DFT results

Compound  Symmetry  Theory  Remark  Result  experiment
AgMnF4  P21/c  r²SCAN+rVV10  -  maximum local magnetic moment 3.26 μ_B; saturation magnetisation μ_0M_s 0.60 T; energy of the lowest non-ferromagnetic order relative to the ferromagnetic state 1 meV per magnetic atom  -
Co2IrO9Sr3  Cm  r²SCAN+U  -  maximum local magnetic moment 1.04 μ_B; saturation magnetisation μ_0M_s 0.00 T; energy of the lowest non-ferromagnetic order relative to the ferromagnetic state -10 meV per magnetic atom  -
CsFeO2  Cc  PBE+U  -  maximum local magnetic moment 3.56 μ_B; saturation magnetisation μ_0M_s 0.00 T; energy of the lowest non-ferromagnetic order relative to the ferromagnetic state -394 meV per magnetic atom  CsFeO2 (Pbca): ordered moment 3.9 μB (for Fe, neutron powder diffraction)
NiO  P63/mmc  r²SCAN+U  -  maximum local magnetic moment 1.65 μ_B; saturation magnetisation μ_0M_s 0.00 T; energy of the lowest non-ferromagnetic order relative to the ferromagnetic state -98 meV per magnetic atom  NiO (Fm-3m): ordered moment 1.8 μB (for Ni, antiferromagnetic)
Eu2FeH6  Fm-3m  r2SCAN  -  maximum local magnetic moment 6.72 μ_B; saturation magnetisation μ_0M_s 1.70 T; energy of the lowest non-ferromagnetic order relative to the ferromagnetic state 17 meV per magnetic atom  -
Ni5O8V  F-43m  r²SCAN+U  -  maximum local magnetic moment 1.86 μ_B; saturation magnetisation μ_0M_s 0.41 T; energy of the lowest non-ferromagnetic order relative to the ferromagnetic state -109 meV per magnetic atom  -
GeSeU  P4/nmm  r2SCAN  -  maximum local magnetic moment 2.27 μ_B; saturation magnetisation μ_0M_s 0.00 T; magnitude of the spin polarisation P at the Fermi energy 0.0 %; energy of the lowest non-ferromagnetic order relative to the ferromagnetic state -7 meV per magnetic atom  GeSeU (UGeTe type, I4/mmm): ordered moment 0.3 μB (for U)
Sr2Fe2O5  P4/mmm  r²SCAN+U  -  maximum local magnetic moment 3.71 μ_B; saturation magnetisation μ_0M_s 0.00 T; energy of the lowest non-ferromagnetic order relative to the ferromagnetic state -316.3 meV per magnetic atom  Sr2Fe2O5 (Pnma): ordered moment 4.5 μB (for Fe, 77 K)
MnRuOs3  P2/m  r2SCAN  -  maximum local magnetic moment 3.46 μ_B; saturation magnetisation μ_0M_s 0.00 T; magnitude of the spin polarisation P at the Fermi energy 0.0 %; energy of the lowest non-ferromagnetic order relative to the ferromagnetic state -160 meV per magnetic atom  -
RuVO4  I41md  r2SCAN  the magnetic order is undecided  maximum local magnetic moment 0.92 μ_B; saturation magnetisation μ_0M_s 0.19 T; magnitude of the spin polarisation P at the Fermi energy 96 %; energy of the lowest non-ferromagnetic order relative to the ferromagnetic state -15 meV per magnetic atom  -
CaMn2P2  P-3m1  r2SCAN  -  maximum local magnetic moment 3.84 μ_B; saturation magnetisation μ_0M_s 0.00 T; energy of the lowest non-ferromagnetic order relative to the ferromagnetic state -407 meV per magnetic atom  ordered moment 4.2 μB (for Mn, give or take 0.5, at a low temperature, by neutron diffraction, on a single crystal)
YHg2  P6/mmm  r2SCAN  -  maximum local magnetic moment 0.14 μ_B; saturation magnetisation μ_0M_s 0.04 T; magnitude of the spin polarisation P at the Fermi energy 31 %; energy of the lowest non-ferromagnetic order relative to the ferromagnetic state 11 meV per magnetic atom  -